Simulation summary

| Formula | Symmetry | Case | Method | Remark | Result | experiment |
|---|---|---|---|---|---|---|
| ReMn5Pt2 intermetallic | P4/mmm | under biaxial strain of +3% in the (001) plane, other dimensions fixed | PBE | - | average nearest-neighbor distance 2.664 Å; smallest first-neighbour distance of platinum 2.652 Å; longest Pt–neighbour distance in the first coordination sphere 2.750 Å | - |
| RuCoNi3Al5 intermetallic | Amm2 | -3% [010] uniaxial strain | PBE | - | DOS near EF (about ±0.2 eV) 0.456 states/eV per atom; spin polarisation of the electronic states near the Fermi level -0.22 %; largest local magnetic moment (spin contribution) 0.675 Bohr magnetons; strain energy 8.424 meV atom⁻¹; uniaxial normal stress (compression negative) -6.896 GPa | - |
| Ga3AlN4 (gallium aluminum nitride) | P3m1 | +2% uniaxial deformation along [0001], cell otherwise fixed | PBE | - | computed lowest direct bandgap 1.931 eV | Ga3AlN4 (alloy, P63mc): band gap = 3.95 eV (film, 106 nm, 300 K, spectroscopic ellipsometry) |
| FeNiSbBr | P3m1 | - | LDA | doubtful: it includes the strain energy of another functional's geometry | formation enthalpy 0.11 eV/atom | - |
| Hg3Sn intermetallic | C2/m | - | PBEsol | - | average vF 10.63 10⁵ m/s | - |
| TiSiN2O | Cc | - | PBE | - | atomic volume 14.4 Å3/atom | - |
| TlAlF4 (thallium tetrafluoroaluminate) | P4/mmm | +3% uniaxial deformation along [001], cell otherwise fixed | HSE06@PBE | - | computed lowest direct bandgap 5.481 eV | - |
| LuCdSn | F-43m | - | SevenNet-0 (machine-learned potential) | without LO-TO splitting | highest optical phonon frequency at Γ 144 cm⁻¹ | - |
| ZnLa2P2Te | P-6m2 | - | PBE | - | electron band mass 0.61 m0 | - |
| Si3C | P3m1 | +0.8% isotropic strain within the (0001) plane | GFN1-xTB (tight binding) | - | atomic volume 16.6 Å3/atom | - |
| Hg2Zn3SeTe4 | Imm2 | +1.5% isotropic strain within the (001) plane | LDA | doubtful | strain energy 1.957 meV atom⁻¹ | - |
| Al4PAs3 | Pc | - | GFN1-xTB (tight binding) | - | GH 30.61 GPa; polycrystalline Young's modulus (Hill) 79.92 GPa; largest normal-mode wavenumber at the simulation cell's Brillouin-zone center 405.1 cm⁻¹; energy relative to the I-42m ordering 1.273 meV atom⁻¹ | - |